Simulation summary

InBi intermetallic (space group F-43m, no. 216) (+3% biaxial strain in the (110) plane) was studied in PBEsol, where its V/N equals 38.9 Å3/atom. Experiment gives unstrained InBi (P4/nmm) a volume of 29.88 Å³/atom (diffraction).

BaSrMn2O6 (barium strontium manganese oxide) (space group P-6m2, no. 187) (+1.2% uniaxial strain along [1-100]) was studied in MACE-MPA-0 (machine-learned potential) (remark: not the ground state), where its V/N equals 13.9 Å3/atom.

KLaZr2O6 (potassium lanthanum zirconium oxide) (space group I-42m, no. 121) was studied in PBE, where its V/N equals 14.1 Å3/atom.

Within MACE-MPA-0+D3(BJ) (machine-learned potential), Mg3ZnO4 (magnesium zinc oxide) (space group R3m, no. 160) is found to have a V/N of 9.6 Å3/atom.